Simulation summary

When a neutral Ir vacancy in TiIrO4 [Cmmm] (24-atom cell) is calculated with PBE+U, the N(E) within ~0.4 eV of EF is 0.506 states/eV per atom.
When the (11-20) face of trigonal Ga2NAs [P3m1] (t_film = 7.1 Å) is calculated with r²SCAN+rVV10, the electron affinity χ is 4.34 eV.
When In4As3P [P-42m] (under +1.6% of biaxial strain in the (001) plane) is calculated with PBE, the lattice parameter along the a axis is 6.231 angstrom and the c-axis length is 5.991 angstrom.
When the (001) face of monoclinic magnesium metasilicate [C2/m] (t_film = 5.6 Å) is calculated with PBE+D3(BJ) (remark: doubtful: it includes the strain energy of another functional's geometry), the surface energy is 1.68 J m-2.
When a neutral P interstitial in GaAl5P6 [Pm] (24-atom cell, from the pure elements) is calculated with r2SCAN (remark: doubtful: it includes the strain energy of another functional's geometry), the energy of formation is 4.12 eV.
We ran PBE on the (010) surface of Bi2Sb2Se3Te3 [Cm] (6.3 Å film) and found that its electron affinity χ is 4.16 eV.
We ran PBE on the (11-20) face of wurtzite copper(I) chloride [P63mc] (t_film = 5.7 Å) and found that its surface energy is -0.08 J m-2.
When the (101) face of tetragonal Mn2LaGe2 [I4/mmm] (t_film = 7.6 Å) is calculated with PBE, the theoretical band gap is 0.00 eV.
We ran PBE on the (0001) face of rhombohedral Co2Fe3 [R-3m] (t_film = 4.1 Å) and found that its surface energy is 2.55 J m-2.
We ran HSEsol on Sn2Ge2Se2TeS [Pm] and found that its theoretical band gap is 0.87 eV.
When a neutral C-on-Si antisite (site 1 of 2) in Ge5Si2C [P3m1] (32-atom cell, from the pure elements) is calculated with rev-vdW-DF2, the energy of formation is 1.80 eV.
We ran HSE06 on a neutral Si vacancy (site 3 of 3) in HfSi3O8 [P2] (24-atom cell) and found that its theoretical largest spacing between adjacent energy levels near the Fermi level is 4.282 eV, its theoretical energy of the lowest unoccupied state relative to the highest occupied state is 0.389 eV, its total magnetic moment per cell is 4 μ_B and its largest on-site spin moment is 0.553 μ_B.
We ran PBEsol on the (110) face of tetragonal NbTaC2 [P4/mmm] (t_film = 4.5 Å) and found that its mean nearest-neighbor separation is 2.130 angstrom, its slab thickness between the outermost nuclei is 2.260 angstrom and its minimum atomic pair distance r_min is 2.117 angstrom.
When orthorhombic CrTiH [Amm2] is calculated with PBE, the N(E) within ~0.2 eV of EF is 0.806 states/eV per atom, the avg. Fermi velocity vF is 3.260 10⁵ m/s, the G_VRH is 68.61 GPa, the Hill Young's modulus EH is 180.8 GPa, the VRH Poisson's ratio is 0.318 and the polycrystalline longitudinal sound velocity is 6.822 km s⁻¹.
When a nanosheet of beta-indium monoselenide (2 layers thick) is calculated with LDA, the ionization potential (IP) is 5.81 eV.
Experimentally, BaS (cubic, Fm-3m) has an electron affinity of 0.84 eV (800 K). We ran WC on the (11-20) face of hexagonal barium sulfide [P63/mmc] (t_film = 6.6 Å) and found that its electron affinity χ is 2.02 eV.
When a (11-20)-oriented film of antimony (thickness ~11 Å, As replacing the outermost Sb atoms) is calculated with HSEsol (remark: doubtful: the k-points may have missed a band edge, or a crossing of bands), the theoretical band gap is 0.36 eV.
When the (11-20) face of wurtzite indium nitride [P63mc] (t_film = 7.2 Å) is calculated with PET-OMAD-S+D3(BJ) (machine-learned potential), the surface energy is 1.78 J m-2.
We ran rev-vdW-DF2 on a neutral Mo vacancy (site 1 of 2) in WMo3Te8 [Imm2] (24-atom cell, from the pure elements) and found that its energy of formation is 2.92 eV.
We ran RPBE on the (001) face of monoclinic MoTa6 [C2/m] (t_film = 7.2 Å) and found that its work function is 3.12 eV.
When FeCo2Pt [C2/m] is calculated with LDA, the lattice parameter along the a axis is 8.326 angstrom, the lattice parameter b is 2.580 angstrom, the c-axis length is 4.397 angstrom and the cell angle beta (conventional cell) is 101.0 degrees.
We ran PBE on C substituting for N (next to 4 Sc and 2 Y) in Sc4YN5 [C2/m] (6.67% C) (remark: doubtful) and found that its total magnetic moment per cell is 0.105 μ_B and its largest on-site spin moment is 0.035 μ_B.
When MoTe2 (P63/mmc) is measured, the smallest direct gap is 1.06 eV (spectroscopic ellipsometry). When 2H-molybdenum ditelluride is calculated with HSE03, the theoretical smallest valence-to-conduction band gap at the same k-point is 1.285 eV.
Measurements on GeSe (Pnma) find a smallest direct gap of 1.52 eV (nanostructure, 4 layers, diffuse reflectance). When a nanosheet of alpha-germanium selenide [Pnma] (2 layers thick) is calculated with GLLB-SC, the theoretical smallest valence-to-conduction band gap at the same k-point is 1.918 eV.